Computed values

Calculations on InBPBi (Pmm2, no. 25) with revTPSS (remark: doubtful: it includes the strain energy of another functional's geometry) yield a formation energy from the elements of 0.27 eV atom⁻¹.

Calculations on WNbRh3Al7 (P312, no. 149) with DFT-PBEsol (remark: doubtful: it includes the strain energy of another functional's geometry) yield a formation energy from the elements of -0.33 eV atom⁻¹.

Calculations on Fe2Co2N (P4/mmm) (-3.6% biaxial strain in the (001) plane) with DFT-PBE yield a cell volume per atom of 10.0 Å³ per atom.

Experiment gives unstrained Ni2MnGa (L21, Fm-3m) a saturation moment per atom of 1.04 μB (spontaneous magnetisation at 4.2 or 5 K). Calculations on austenitic Ni2MnGa (+1.5% uniaxial strain parallel to [111]) with DFT (r2SCAN) yield a magnetic moment per atom of 1.17 μB/atom.

With DFT-PBE, we obtain for ScInN2 (R-3m, no. 166) a static dielectric constant ε0 of 48.7.

When GaP (F-43m) is measured, the Poisson's ratio is 0.305 (298 K), the Knoop hardness is 8.34 GPa and the longitudinal speed of sound is 6.33 km/s. Calculations on 2H-GaP with DFT-PBE yield an elastic stiffness coefficient c13 of 29.44 GPa, an elastic stiffness coefficient c33 of 174.1 GPa, an elastic stiffness coefficient c44 of 41.57 GPa, a νH of 0.227, a Vickers hardness predicted by an empirical model of 7.632 GPa and a longitudinal acoustic velocity (polycrystalline average) of 5.977 km/s.

Calculations on Cu12AlZnBi2 (P-6m2, no. 187) (-2.4% uniaxial strain parallel to [11-20]) with DFT-PBEsol yield a cell volume per atom of 13.6 Å³ per atom.

With DFT (LDA), we obtain for WMoS4 (P-6m2) (+3% biaxial strain in the (0001) plane) an E_strain of 27.11 meV/atom and an average in-plane normal stress (+ tensile, − compressive) of 8.302 GPa.

With DFT-PBE, we obtain for Ni5Au3 (I4/mmm, no. 139) (biaxial ε∥ = -3%, (110) plane) an a-axis length of 5.493 Å, a c lattice constant of 7.054 Å, a crystal density of 13.83 g/cc, an average nearest-neighbor distance ⟨dNN⟩ of 2.575 Å, a shortest bond length from Ni to its first coordination sphere of 2.575 Å and a longest center-to-vertex distance in the Ni coordination polyhedron of 2.747 Å.

In the lab, PdSn4 (Ccce) shows a = 6.441 Å (298 K, Bond X-ray diffractometry, on the paper's own axes). With DFT (LDA), we obtain for PdSn4 (Ccce, no. 68) a crystal density of 8.393 g/cc, an average nearest-neighbor distance ⟨dNN⟩ of 2.764 Å, an a-axis length of 6.381 Å, a unit-cell parameter b of 11.43 Å, a c lattice constant of 6.306 Å and a mean bond length between the Pd site and its 8 nearest neighbours of 2.766 Å.

Calculations on As2AlB3N6 (P3m1) with GFN1-xTB (tight binding) yield a cell volume per atom of 10.7 Å³ per atom.

Measurements on (In0.25Ga0.75)2O3 (alloy) find a band gap of 4.55 eV (film). Calculations on InGa3O6 (R3, no. 146) with HSE06@PBE yield a computed band-gap energy of 4.05 eV.

With r²SCAN+D3(BJ), we obtain for Nb2CN (Pm, no. 6) (biaxial ε∥ = -3%, (100) plane) a density of electronic states g(E) within roughly 0.4 eV on either side of the Fermi level of 0.355 states/eV per atom, an E_strain of 37.38 meV/atom and an average in-plane normal stress (+ tensile, − compressive) of -19.08 GPa.

Calculations on In3Ga2AlP6 (Cm, no. 8) with DFT (r2SCAN) yield a formation energy from the elements of -0.46 eV atom⁻¹.

With hybrid DFT (HSE06), we obtain for ScTaO4 (P2_1, no. 4) a computed minimum vertical band gap of 4.750 eV.

Calculations on ZrHfMo2Si4 (Pmm2, no. 25) with PET-OMat-S (machine-learned potential) yield a formation energy from the elements of -0.36 eV atom⁻¹.

With DFT (LDA), we obtain for a free-standing 2D crystal of PtAsF (uniaxial strain of +3% in the sheet plane, transverse to the shortest primitive vector, no Poisson relaxation) (remark: without LO-TO splitting) a highest phonon wavenumber at q = 0 (without LO–TO splitting) of 340 cm-1.

With DFT-PBEsol, we obtain for CuGa2SiN4 (P-6m2, no. 187) (biaxial ε∥ = +1.5%, (0001) plane) a density of electronic states g(E) within roughly 0.2 eV on either side of the Fermi level of 0.190 states/eV per atom, an E_strain of 6.920 meV/atom and an average in-plane normal stress (+ tensile, − compressive) of 7.037 GPa.

With DFT-PBEsol, we obtain for KLaMoO4 (P4/nmm) a bulk modulus of 98 GPa.

With revPBE, we obtain for HfCo3Al2 (P6/mmm, no. 191) a formation energy from the elements of -0.34 eV atom⁻¹.

Calculations on YMn2Ge2C (P4/mmm, no. 123) (collinear AFM, moments changing sign from one (001) plane to the next) with DFT (r2SCAN) yield a magnetic moment per atom of 0.00 μB/atom.

With DFT-PBE, we obtain for Cu a density of electronic states g(E) within roughly 0.2 eV on either side of the Fermi level of 0.305 states/eV per atom and a mean Fermi speed of 10.88 10⁵ m/s.

With AM05, we obtain for Ni4SeTe3 (P-3m1, no. 164) (ordered, space group P-3m1, 25% unlike pairs) a computed band-gap energy of 0.00 eV.

With mBJ, we obtain for CaMgMnO4 (Fmm2, no. 42) a magnetic moment per atom of 0.00 μB/atom.

When BiFeO3 (R3c) is measured, the ordered moment is 3.9 μB (for Fe, give or take 0.2, including the spin that spreads onto neighbouring oxygen, at 5 K, by inelastic neutron scattering, on a single crystal). Calculations on rhombohedral BiFeO3 (R3c) with DFT (LDA) yield a largest on-site spin moment of 3.539 μ_B.

Calculations on Ba2CoAlF9 (P2_1, no. 4) with PBE+U yield a largest on-site spin moment of 2.780 μ_B.

Calculations on Li2Mn3BiO8 (R-3m, no. 166) with DFT (r2SCAN) yield a largest on-site spin moment of 3.750 μ_B.

In the lab, BaWO4 (I41/a) shows a formation enthalpy of -407 kcal/mol (298 K). Calculations on scheelite-type BaWO4 (I41/a) with DFT (r2SCAN) yield a formation energy from the elements of -2.88 eV atom⁻¹.

With PET-OMAD-S (machine-learned potential), we obtain for Ge3Si (P3m1) (+3.6% uniaxial strain along [11-20], other dimensions held) an E_strain of 10.88 meV/atom and an axial stress under uniaxial loading (tensile positive) of 4.178 GPa.

With hybrid DFT (HSE06), we obtain for SnHfO3 (R-3, no. 148) a computed minimum vertical band gap of 4.096 eV.

Calculations on TiPt2CoSi4 (Pm, no. 6) (+1.5% uniaxial deformation along [010], cell otherwise fixed) with MACE-MPA-0 (machine-learned potential) yield an E_strain of 1.808 meV/atom and an axial stress under uniaxial loading (tensile positive) of 2.624 GPa.

With SevenNet-0 (machine-learned potential), we obtain for Ca3Ag3SbPAs (P-6, no. 174) (biaxial ε∥ = -1%, (0001) plane) an E_strain of 1.069 meV/atom and an average in-plane normal stress (+ tensile, − compressive) of -0.775 GPa.